DFT results

Compound	Symmetry	Case	measured	Functional	Atomic volume [Å3/atom]
K₂NaScF₆	P4/mmm	P4/mmm order with 67% unlike pairs	K2NaScF6 (Fm-3m): volume 15.20 Å³/atom (diffraction)	AM05	15.8
rock-salt lanthanum phosphide	Fm-3m	-	volume 27.34 Å³/atom (diffraction)	LAK	28.8
InB₂Sb₃	P3m1	-	-	r2SCAN	23.7
SrNi₃O₄	R-3c	-	-	PBE+U	12.2
HfPtSe4	P2/m	-	-	PBE+D3(BJ)	22.4
InGa3P3As	Cm	-	-	PET-OMat-S (machine-learned potential)	22.9
Ta₂CoAl	Pmmm	-	-	PBEsol	14.9
CsCl-type AgBr	Pm-3m	-	AgBr (Fm-3m): volume 24.04 Å³/atom (diffraction)	GFN1-xTB (tight binding)	22.7
Ir₂Pd₂GeSi	P3m1	+1% biaxial strain in the (10-10) plane	-	PBE	15.3
PdNiSi4	R-3m	-	-	PBE	15.0
IrPt₄Al₇	P2/m	at 4 GPa	-	PBE	16.9
In (indium)	Cmce	-	In (I4/mmm): volume 25.49 Å³/atom (diffraction)	r²SCAN+rVV10	28.4
IrCu	P-6m2	-	-	PBEsol	13.1
ordered InSe₀.₇₅S₀.₂₅	P3m1	-0.75% biaxial strain in the (0001) plane	-	PET-MAD-S 1.6+D3(BJ) (machine-learned potential)	28.3
Ti₃Nb₂Al₁₁	P4mm	-	-	PBE	16.0
rock-salt zirconium nitride	Fm-3m	-	volume 11.99 Å³/atom (diffraction)	PET-OMAD-S (machine-learned potential)	11.8
Li2CdSnSi2	R3m	-	-	PBEsol	19.8
ordered GaP₀.₅As₀.₅	F-43m	-	-	GFN1-xTB (tight binding)	23.2
Ru₂RhCo	P2/m	-	-	LDA	12.4
Ta3NbO10	Amm2	+1% uniaxial strain along [100]	-	CHGNet 0.3.0 (machine-learned potential)	18.1
InCu₃S₃	R-3	-	-	PBEsol	17.1
Ag₃AsO₃	R3c	-	-	SevenNet-0 (machine-learned potential)	14.5
BaCuF₄	Cmc2₁	-2% uniaxial strain along [001]	unstrained BaCuF4 (Cmc21): volume 14.46 Å³/atom (diffraction)	PET-OMAD-S (machine-learned potential)	14.0
rock-salt lithium bromide	Fm-3m	-	volume 20.81 Å³/atom (diffraction)	r2SCAN	20.3